At the r²SCAN level, cubic rubidium hexafluorogermanate shows a cell volume per atom of 17 Å³ per atom. When Rb2GeF6 (P63mc) is measured, the volume is 16.35 Å³/atom (diffraction).